SevenNet-l3i5 (machine-learned potential) predicts that tetragonal AlZr2Sc in P4/mmm, No. 123 has a bulk elastic modulus of 86 GPa.
PET-OMAD-S (machine-learned potential) gives rhombohedral AlGa2B2P5 in R3m, No. 160 a bulk elastic modulus of 101 GPa.
PET-MAD-S 1.6 (machine-learned potential) gives orthorhombic CuNb in Pmmn, No. 59 (remark: doubtful: it relaxed to a cell whose proportions differ from the given one's by over 8%) a bulk elastic modulus of 155 GPa.
DFT-PBEsol gives chalcopyrite MgSiP2 in I-42d a bulk elastic modulus of 76 GPa.
SevenNet-l3i5 (machine-learned potential) gives cubic SnNiLuLi in F-43m, No. 216 a bulk elastic modulus of 96 GPa.
Stillinger-Weber (force field) predicts that Cd2HgSe2S in Cm has a bulk elastic modulus of 56 GPa.
PET-OMAD-S (machine-learned potential) predicts that rhombohedral ordered PbGe0.5Si3.5 in R3m, No. 160 has a bulk elastic modulus of 65 GPa.
DFT-PBEsol predicts that triclinic Au4Se4IBr3 in P1, No. 1 has a bulk elastic modulus of 19 GPa.
MACE-MPA-0 (machine-learned potential) gives Au2Ag3 in C2/m a bulk elastic modulus of 98 GPa.
hybrid DFT (HSE06) gives Cu2GaAl3 in P-4m2 a bulk elastic modulus of 95 GPa.
PET-MAD-S 1.6 (machine-learned potential) predicts that monoclinic Sc2GeS4 in C2/m, No. 12 has a bulk elastic modulus of 57 GPa.
DFT (r2SCAN) predicts that cubic BaSi2 has a bulk elastic modulus of 57 GPa. Experimentally, BaSi2 (Pnma) has a bulk modulus of 27.9 GPa.
DFT-PBEsol gives tetragonal NiV in P4/mmm, No. 123 a bulk elastic modulus of 227 GPa.
DFT (r2SCAN) gives orthorhombic CuPt2Ge in Cmmm, No. 65 a bulk elastic modulus of 198 GPa.
PBEsol+U predicts that trigonal V2SnBaO8 in P-3m1, No. 164 has a bulk elastic modulus of 72 GPa.
SevenNet-l3i5 (machine-learned potential) predicts that cubic GaCuZr6 in Pm-3, No. 200 has a bulk elastic modulus of 93 GPa.